Simulation summary

copper(III) fluoride in P6<sub>3</sub>22, no. 182, ε<sub>biax</sub> = -2% in the (10-10) plane / sX-LDA / computed E<sub>g</sub>: 0.39 eV
open-framework silicon (Si24) in Cmcm, no. 63, ε<sub>biax</sub> = +1% in the (010) plane / DD-r²SCANH / computed E<sub>g</sub> (direct): 1.163 eV; vs observed: unstrained Si (Cmcm): smallest direct gap 1.51 eV (single crystal, optical absorption)
Rb4HClBr2 in P2/m, -3% uniaxial strain along [001] / SOGGA / strain energy: 1.538 meV/atom / uniaxial stress (tension positive): -0.431 GPa
SbI<sub>3</sub>Br<sub>2</sub>Cl<sub>6</sub> in P-1, no. 2, under an applied pressure of 6 GPa / rVV10 / lowest zone-center optical phonon frequency (negative if imaginary): 60.96 1/cm
TaVSi<sub>2</sub>SbP in P4mm, no. 99 / LAK (remark: doubtful: it includes the strain energy of another functional's geometry) / alloy formation enthalpy from the P4mm parent compounds TaVSi<sub>2</sub>Sb<sub>2</sub> and TaVSi<sub>2</sub>P<sub>2</sub>: 112.6 meV/atom
BaCdTiSe<sub>4</sub> in P4/nbm, no. 125 / LDA / formation energy from the elements: -1.19 eV/atom
Sr2BiTaO6 in C2/m / PBEsol / V/N: 14.6 A^3/atom
ZrTaNb<sub>2</sub>N<sub>4</sub> in P3m1, no. 156 / r²SCAN / phonon-limited basal-plane resistivity at room temperature: 26.72 μΩ-cm / phonon-limited resistivity along the c axis at room temperature: 104.2 μΩ-cm / λ: 0.272 / electron mean free path at room temperature: 9.142 nm
ordered Sn<sub>0.1</sub>Ge<sub>0.3</sub>Si<sub>0.6</sub> in I-4m2, no. 119, -3% uniaxial deformation along [110] / r²SCAN / average lateral strain: 0.856 %
MnFe2Pt3 in P4/mmm / PET-OMat-S (machine-learned potential) (remark: not the ground state) / elastic stiffness coefficient c<sub>11</sub>: 136.3 GPa / elastic stiffness coefficient c<sub>12</sub>: 215.2 GPa / elastic stiffness coefficient c<sub>13</sub>: 114.9 GPa / elastic stiffness coefficient c<sub>33</sub>: 274.0 GPa / elastic stiffness coefficient c<sub>44</sub>: 75.41 GPa
BaMg<sub>2</sub>Cu<sub>2</sub> in I4/mmm, no. 139 / PBEsol / elastic stiffness coefficient c<sub>33</sub>: 62.80 GPa / elastic stiffness coefficient c<sub>44</sub>: 18.69 GPa / Poisson's ratio (Hill): 0.321 / speed of sound (longitudinal, polycrystalline): 3.749 km/s / transverse sound velocity v<sub>t</sub> of the polycrystalline aggregate: 1.924 km/s / Debye temperature (elastic): 226.5 K
RbSnTe2F in P21/m / PBEsol / bulk modulus: 20 GPa